Computed values

At the r²SCAN+rVV10 level, KPdScCl6 (P312) shows an E_hull of 45 meV per atom, a cohesive energy (E_coh) of 3.78 eV atom⁻¹ and a volumetric mass density of 2.73 g cm⁻³.
At the r²SCAN shifted to the HSE06 gap level, Lu5Y3O12 (I212121) shows a static index of refraction (electronic only) of 1.91, an optical dielectric constant of 3.66, a refractive index at 589 nm of 1.94, a birefringence in the long-wavelength limit of 0.002, a birefringence value (Δn) at λ = 589 nm of 0.002 and a V-number of 47.
At the r²SCAN+U level, La3WO7 (P21/m) shows a m_h* along b of 1.6 m_0 and a hole effective mass along the c axis of 5.4 m_0.
According to r²SCAN+rVV10, BaSrGa (I4mm) has an unscreened Drude plasma energy of 3.32 eV, a minimum unscreened plasma energy over polarizations of 2.50 eV, a lowest-energy plasmon of 9.15 eV, a LSPR quality factor −ε′/ε″ (λ = 633 nm) of 0.54, a fraction of incident sunlight absorbed by an opaque specimen of 41 % and a light transmittance τ_v of a 10 nm layer of 44 %.
At the r2SCAN level, TaCuAl (Amm2) shows a density of states at the Fermi level with spin-orbit coupling of 0.40 per eV per atom and an atomisation energy per atom including spin-orbit effects of 5.30 eV atom⁻¹.
According to r2SCAN, NiPdPt6 (P4/mmm) has a V/N of 14.8 Å³/atom.
At the r²SCAN+rVV10 level, C13H14Cl2CoN2 (Imm2) shows a K/μ of 1.79, a longitudinal wave velocity of 4.03 km s⁻¹, a transverse sound velocity of 2.28 km s⁻¹, a v_m of 2.53 km s⁻¹, a θ_D of 353 K and a glass limit of κ_lat of 1.0 W m-1 K-1.
According to r2SCAN, La2PdGe3 (Imm2) has an Im ε_inter at ħω = 0.5 eV of 29, an Im ε_inter at ħω = 0.75 eV of 21, an Im ε_inter at ħω = 1 eV of 26, an Im ε_inter at ħω = 1.25 eV of 27, an Im ε_inter at ħω = 1.5 eV of 20 and an Im ε_inter at ħω = 2 eV of 17.
At the r²SCAN+rVV10 level, Y2Se3 (Fddd) shows a K/μ of 1.58, a longitudinal wave velocity of 4.20 km s⁻¹, a transverse sound velocity of 2.46 km s⁻¹, a v_m of 2.73 km s⁻¹, a θ_D of 266 K and a glass limit of κ_lat of 0.54 W m-1 K-1.
At the r²SCAN+rVV10 level, ZnInGaTeS3 (P1) shows a C24 of -7.7 GPa, a C25 of 0.4 GPa, a C26 of 2.4 GPa, a C34 of -6.4 GPa, a C35 of -5.9 GPa and a C36 of -1.3 GPa.
According to r2SCAN, Mg2AgIn2 (Amm2) has an Ag 4d orbital occupancy per atom of 9.8, a normalized first moment of the occupied Ag 4d projected density of states about E_F of -5.37 eV, an In 5s orbital occupancy per atom of 1.4, a normalized first moment of the occupied In 5s projected density of states about E_F of -5.60 eV, an In 5p orbital occupancy per atom of 2.8 and a normalized first moment of the occupied In 5p projected density of states about E_F of -3.07 eV.
At the r²SCAN+rVV10 level, C4H10CuN2O4 (C2/m) shows a V/N of 8.2 Å³/atom. In experiments on it, the volume is 8.67 Å³/atom (293 K, diffraction).
At the r2SCAN level, La3Au2Zn9 (Immm) shows a La 5d projected DOS at the Fermi level (states/eV per La atom) of 1.28, a La 4f projected DOS at the Fermi level (states/eV per La atom) of 0.11, an Au 5d projected DOS at the Fermi level (states/eV per Au atom) of 0.079 and a Zn 3d projected DOS at the Fermi level (states/eV per Zn atom) of 0.010.
At the r2SCAN level, Na8PbSi6O18 (R-3m) shows a V/N of 12.3 Å³/atom.
According to r2SCAN, the 119Sn Mössbauer parameters of LaYbSn (I4/mmm) has a Sn isomer shift relative to CaSnO3 or SnO2 of 1.79 mm/s, a Sn Mössbauer ΔE_Q of 0.09 mm/s, an electric field gradient (EFG) V_zz at tin nuclei of -1.12 ×10²¹ V/m² and a Sn-site field-gradient asymmetry parameter of 0.00.
At the r²SCAN+rVV10 level, La4SbAs3 (Pmmm) shows a normalized first moment of the occupied Sb 5p projected density of states about E_F of -1.56 eV, an As 4s orbital occupancy per atom of 1.6, a normalized first moment of the occupied As 4s projected density of states about E_F of -9.61 eV, an As 4p orbital occupancy per atom of 4.0 and a normalized first moment of the occupied As 4p projected density of states about E_F of -1.64 eV.